Measurements on BaNb2O6 (C2221) find a band gap of 3.84 eV (powder, diffuse reflectance). BaNb2O6 in Pbam was studied in hybrid DFT (HSE06), where its calculated direct gap E_g^dir equals 4.63 eV. Within hybrid DFT (HSE06), NbSBr in Imm2 is found to have a calculated direct gap E_g^dir of 0.90 eV. Within r2SCAN+U, BaBiCoO4 in P21/c is found to have a calculated direct gap E_g^dir of 0.87 eV. MgAl2O4 in R-3m was studied in DFT (r2SCAN), where its calculated direct gap E_g^dir equals 3.29 eV. Within hybrid DFT (HSE06), ZrOSe in P213 is found to have a calculated direct gap E_g^dir of 3.62 eV. When ZnGa2GeN4 (alloy, P63mc) is measured, the band gap is 3.02 eV. ZnGa2GeN4 in I-4 was studied in hybrid DFT (HSE06), where its calculated direct gap E_g^dir equals 2.87 eV, its ρ_calc equals 6.10 g/cc and its E_compound − E_competing phases equals 22 meV/atom. MgTiF6 in R-3 was studied in hybrid DFT (HSE06), where its calculated direct gap E_g^dir equals 7.05 eV. Tl2Zn3Se2S2 in P-4m2 was studied in hybrid DFT (HSE06), where its calculated direct gap E_g^dir equals 1.82 eV. KLi2TaTe4 in I-42m was studied in hybrid DFT (HSE06), where its calculated direct gap E_g^dir equals 1.53 eV. Mg2RuH6 in Fm-3m was studied in hybrid DFT (HSE06), where its calculated direct gap E_g^dir equals 4.53 eV. Within hybrid DFT (HSE06), NaAgSc2O4 in P-3m1 is found to have a calculated direct gap E_g^dir of 4.48 eV and a ρ_calc of 4.64 g/cc. AcB4O6N in Pmn21 was studied in DFT (r2SCAN), where its calculated direct gap E_g^dir equals 5.12 eV. Cu2HfTe3 in C2/m was studied in hybrid DFT (HSE06), where its calculated direct gap E_g^dir equals 0.72 eV. Ra2TeF2 in I4/mmm was studied in hybrid DFT (HSE06), where its calculated direct gap E_g^dir equals 3.39 eV. antifluorite Li2Se in Fm-3m was studied in hybrid DFT (HSE06), where its calculated direct gap E_g^dir equals 4.44 eV. SnF4 in I4/mmm was studied in hybrid DFT (HSE06), where its calculated direct gap E_g^dir equals 5.62 eV and its calculated energy gap including spin-orbit interaction equals 5.42 eV. Within hybrid DFT (HSE06), Rb2HfI6 in Fm-3m is found to have a calculated direct gap E_g^dir of 2.96 eV. CsZrSnF7 in P-1 was studied in DFT (r2SCAN), where its calculated direct gap E_g^dir equals 4.87 eV. Within hybrid DFT (HSE06), ordered Mg0.5Zn0.5Se in Pna21 is found to have a calculated direct gap E_g^dir of 3.13 eV. Ce2H(NH2)N2 in Pm was studied in hybrid DFT (HSE06), where its calculated direct gap E_g^dir equals 2.71 eV. CaPb(OH)4 in P2/m was studied in hybrid DFT (HSE06), where its calculated direct gap E_g^dir equals 4.14 eV. Within hybrid DFT (HSE06), kyawthuite (BiSbO4) is found to have a calculated direct gap E_g^dir of 4.57 eV. BPSe2S2 in C2 was studied in r2SCAN+rVV10, where its calculated direct gap E_g^dir equals 1.95 eV. In3BrCl2 in Cm was studied in hybrid DFT (HSE06), where its calculated direct gap E_g^dir equals 2.51 eV.